Computed values

Task: estimate the PBE result for Ti3VSi2Ge2 (space group Pmmm) (remark: without LO-TO splitting).
Answer: highest-frequency Γ mode without LO–TO splitting 355 cm-1

Task: estimate the rigid-ion Morse (force field) result for Cu2O (space group Pn-3m) (-3% uniaxial strain along [111]) (remark: without LO-TO splitting).
Answer: highest-frequency Γ mode without LO–TO splitting 718 cm-1
In experiments on unstrained Cu2O (Pn-3m), the highest zone-centre phonon is 637 cm⁻¹ (Γ4- (Γ15-) mode).

Task: estimate the bond-order (force field) result for wurtzite CdSe (space group P63mc) (-2.4% biaxial strain in the (0001) plane) (remark: without LO-TO splitting).
Answer: highest-frequency Γ mode without LO–TO splitting 237 cm-1

Task: estimate the optB88-vdW result for B2 ScAl (remark: without LO-TO splitting).
Answer: highest-frequency Γ mode without LO–TO splitting 267 cm-1

Task: estimate the SevenNet-0 (machine-learned potential) result for Co3PbC (space group Pm-3m) (remark: without LO-TO splitting).
Answer: highest-frequency Γ mode without LO–TO splitting 303 cm-1

Q: What does rev-vdW-DF2 give for WS3 (space group Pm-3m) (ε_biax = -2.4% in the (111) plane) (remark: without LO-TO splitting)?
A: The highest-frequency Γ mode without LO–TO splitting is 418 cm-1.

Q: What does PBEsol give for Sn3SeTe2 (space group P-3m1) (constrained to the Pb3SeTe2 lattice) (remark: without LO-TO splitting)?
A: The highest-frequency Γ mode without LO–TO splitting is 128 cm-1.

Task: estimate the PBE result for Ti3VSi4 (space group Pmmm) (remark: without LO-TO splitting).
Answer: highest-frequency Γ mode without LO–TO splitting 400 cm-1

Q: What does PBEsol give for a sheet of As2Te3 (biaxial in-plane strain ε = -0.8%) (remark: without LO-TO splitting)?
A: The highest-frequency Γ mode without LO–TO splitting is 213 cm-1.

Q: What does r2SCAN give for ZrMoN2 (space group P-6m2) (ε_biax = +0.5% in the (0001) plane) (remark: without LO-TO splitting)?
A: The highest-frequency Γ mode without LO–TO splitting is 589 cm-1.

Q: What does PBEsol give for Mg2SSe (space group R3m) (remark: without LO-TO splitting)?
A: The highest-frequency Γ mode without LO–TO splitting is 337 cm-1.

Q: What does PET-OMat-S (machine-learned potential) give for beta-CuCl (ε_biax = -1.5% in the (0001) plane) (remark: without LO-TO splitting)?
A: The highest-frequency Γ mode without LO–TO splitting is 262 cm-1.
Experimentally, unstrained CuCl (F-43m) has a highest zone-centre phonon of 173 cm⁻¹ (single crystal, 80 K, Raman).

Task: estimate the MACE-MPA-0 (machine-learned potential) result for NaAgClBr (space group R3m) (remark: without LO-TO splitting).
Answer: highest-frequency Γ mode without LO–TO splitting 154 cm-1

Task: estimate the PET-MAD-S 1.6+D3(BJ) (machine-learned potential) result for W2MoS6 (space group P3m1) (remark: without LO-TO splitting).
Answer: highest-frequency Γ mode without LO–TO splitting 443 cm-1

Task: estimate the PBEsol result for MoSiC2 (space group P63mc) (remark: without LO-TO splitting).
Answer: highest-frequency Γ mode without LO–TO splitting 777 cm-1

Task: estimate the PET-OMAD-S (machine-learned potential) result for ScInAl2N4 (space group P2/m) (remark: without LO-TO splitting).
Answer: highest-frequency Γ mode without LO–TO splitting 668 cm-1

Q: What does PET-OMAD-S (machine-learned potential) give for gamma-CuBr (uniaxial [111] strain of +2%) (remark: without LO-TO splitting)?
A: The highest-frequency Γ mode without LO–TO splitting is 145 cm-1.
When unstrained CuBr (F-43m) is measured, the highest zone-centre phonon is 135 cm⁻¹ (77 K, inelastic neutron scattering).

Q: What does bond-order (force field) give for CdTe (ε_biax = +2% in the (111) plane) (remark: without LO-TO splitting)?
A: The highest-frequency Γ mode without LO–TO splitting is 180 cm-1.
As measured, unstrained CdTe (F-43m) has a highest zone-centre phonon of 141 cm⁻¹ (Raman scattering).

Q: What does PET-OMat-S (machine-learned potential) give for Ni8In2Se (space group P4/mmm) (remark: without LO-TO splitting)?
A: The highest-frequency Γ mode without LO–TO splitting is 259 cm-1.

Q: What does PET-OMat-S (machine-learned potential) give for In3Al3N5P (space group P3m1) (remark: without LO-TO splitting)?
A: The highest-frequency Γ mode without LO–TO splitting is 711 cm-1.

Task: estimate the LDA result for ScPdSn (space group F-43m) (remark: without LO-TO splitting).
Answer: highest-frequency Γ mode without LO–TO splitting 215 cm-1

Task: estimate the r2SCAN result for K4Cl3Br (space group R-3m) (remark: without LO-TO splitting).
Answer: highest-frequency Γ mode without LO–TO splitting 192 cm-1

Task: estimate the LDA result for CdCl2 (space group R-3m) (ε_biax = +1.5% in the (0001) plane) (remark: without LO-TO splitting).
Answer: highest-frequency Γ mode without LO–TO splitting 230 cm-1

Q: What does PET-OMat-S (machine-learned potential) give for Sm (space group P63/mmc) (remark: without LO-TO splitting)?
A: The highest-frequency Γ mode without LO–TO splitting is 60 cm-1.